DFT results

1. 2H-WSSe [P63mc], +2% biaxial strain in the (0001) plane, other dimensions held: HSE06@PBE computed minimum direct band gap 1.867 eV; vs observed: WSSe (alloy, P63/mmc): optical gap = 1.77 eV (1 layer, micro-photoluminescence peak)
2. SbNbC$_2$, freestanding sheet, -2.4% in-plane uniaxial strain perpendicular to the shortest lattice vector: HSE06@PBE computed minimum direct band gap 2.160 eV
3. titanium tungsten oxide TiWO$_5$ [Pm, No. 6], -2% equibiaxial strain in (001): r2SCAN computed minimum direct band gap 1.978 eV
4. MgI$_2$O$_6$ [P3, No. 143], -1.6% equibiaxial strain in (0001): HSE06@PBE computed minimum direct band gap 4.754 eV
5. ordered Hf$_{0.25}$Zr$_{0.75}$Se$_2$ [P1, No. 1]: HSE06@PBE computed minimum direct band gap 1.650 eV
6. scandium indium nitride Sc$_2$InN$_3$ [P$\bar{3}$m1, No. 164], uniaxial [0001] strain of -1%: GW (G0W0 from PBE) computed minimum direct band gap 3.166 eV
7. löllingite-type RuAs$_2$: HSE06 computed minimum direct band gap 1.420 eV
8. magnesium tin oxide MgSnO$_2$ [P4/nmm, No. 129]: HSE06@PBE computed minimum direct band gap 2.364 eV
9. ordered GaTe$_{0.5}$Se$_{0.5}$ [P$\bar{3}$m1, No. 164]: PBEsol+D3(BJ) computed minimum direct band gap 0.183 eV; vs observed: GaTe0.5Se0.5 (alloy, monoclinic, C2/m): band gap = 1.8 eV (nanostructure, photoluminescence)
10. ordered Mg$_{0.25}$Zn$_{0.75}$O [P3m1, No. 156], +2% equibiaxial strain in (0001): PBEsol computed minimum direct band gap 1.115 eV; vs observed: Mg0.25Zn0.75O (alloy, wurtzite, P63mc): band gap = 3.8 eV (film, 300 K, optical absorption)
11. Pb5STe4 [C2/m]: PBEsol computed minimum direct band gap 0.545 eV
12. cesium barium lead iodide Cs$_2$BaPbI$_6$ [P4/mmm, No. 123]: PBE computed minimum direct band gap 2.029 eV
13. ferroelectric orthorhombic ZrO$_2$: PBEsol computed minimum direct band gap 3.976 eV; vs observed: ZrO2 (monoclinic, P21/c): smallest direct gap = 5.3 eV (electron energy loss spectroscopy)
14. palmierite-type Sr$_3$V$_2$O$_8$: r2SCAN computed minimum direct band gap 4.253 eV; vs observed: band gap = 3.45 eV (powder, 295 K, UV-visible diffuse reflectance)
15. AlBNAs [P-6m2]: r2SCAN+rVV10 computed minimum direct band gap 0.846 eV
16. ordered Li$_{0.5}$Na$_{0.5}$Cl [R$\bar{3}$m, No. 166], at 9 GPa: HSE06+SOC computed minimum direct band gap 7.965 eV
17. scandium yttrium oxide ScYO$_3$ [P3m1, No. 156]: HSEsol computed minimum direct band gap 5.763 eV
18. ordered PbHf$_{0.5}$Ti$_{0.5}$O$_3$ [P4/mmm, No. 123], at 20 GPa: PBE computed minimum direct band gap 1.572 eV
19. Ga$_3$P$_2$N [Cc, No. 9], [010] axis strained by -2.4%, remaining dimensions unchanged: HSE06@PBE computed minimum direct band gap 1.897 eV
20. cadmium aluminum sulfide CdAl$_2$S$_4$ [I$\bar{4}$, No. 82]: PBE computed minimum direct band gap 3.107 eV; vs observed: band gap = 4.2 eV (tetragonal, approximate)
21. SnSi3 [P3m1]: r2SCAN computed minimum direct band gap 0.372 eV
22. ordered Sb$_2$Se$_{1.5}$S$_{1.5}$ [Pmn2$_1$, No. 31], -1.6% equibiaxial strain in (010): PBE+D3(BJ) computed minimum direct band gap 0.897 eV; vs observed: Sb2Se1.5S1.5 (alloy, Pnma): band gap = 1.33 eV (nanostructure, optical absorption)
23. LiBaLuTeO$_6$ [F$\bar{4}$3m, No. 216], with the lattice vectors of LiBaPrTeO$_6$: HSE03 computed minimum direct band gap 3.998 eV
24. potassium copper oxide KCuO$_2$ [Cmcm, No. 63]: GLLB-SC computed minimum direct band gap 2.470 eV
25. HfGeO4 [Cmmm], on the lattice of TiGeO4: HSEsol computed minimum direct band gap 3.576 eV
26. spinel MgGa$_2$O$_4$: PBE0@PBE computed minimum direct band gap 6.020 eV
27. gallium indium arsenide Ga$_5$InAs$_6$ [Pmm2, No. 25]: HSE06@PBE computed minimum direct band gap 0.910 eV
28. Rb2SnBrClI4 [I4mm], on the lattice of Cs2SnBrClI4: PBE0@PBE computed minimum direct band gap 1.979 eV
29. CuPt-ordered GaP$_{0.5}$As$_{0.5}$ [R3m, No. 160]: HSE06@PBE computed minimum direct band gap 1.474 eV; vs observed: GaP0.5As0.5 (alloy, F-43m): smallest direct gap = 2.04 eV (polycrystal, 1e+17 carriers per cm³, 300 K, electroreflectance)
30. molybdenum oxide MoO$_3$, freestanding sheet: vdW-DF computed minimum direct band gap 2.607 eV
31. LaOF [P4/nmm, No. 129]: PBEsol computed minimum direct band gap 2.234 eV
32. scandium indium aluminum nitride Sc$_3$InAl$_2$N$_6$ [P4mm, No. 99], +1.6% equibiaxial strain in (001): PBE0 computed minimum direct band gap 2.252 eV